Computed values

As measured, Zr5Al3 (I4/mcm) has a formation enthalpy of -384 kJ/mol (Knudsen effusion). Calculations on tetragonal Zr-Al compound Zr₅Al₃ (space group I4/mcm, No. 140) with OFR2 (remark: doubtful: it includes the strain energy of another functional's geometry) yield a formation energy of -0.39 eV/atom.
With M06-2X, we obtain for monoclinic InGa₆As₇ (indium gallium arsenide) (space group Cm, No. 8) a calculated widest gap near the Fermi level of 3.901 eV and a calculated gap between filled and empty levels of 3.901 eV.
Calculations on neutral Va_Ta (site 1 of 2) in rhombohedral Ta₃V₂C₅ (tantalum vanadium carbide) (space group R-3m, No. 166) (cell size N_atoms = 40) with HSE06 yield a density of states within about 0.4 eV of the Fermi level of 0.252 states/eV per atom.
Calculations on tetragonal Sc₃ZrSb₂ (scandium zirconium antimonide) (space group P-4m2, No. 115) with r²SCAN yield a density of states within about 0.4 eV of the Fermi level of 0.786 states/eV per atom.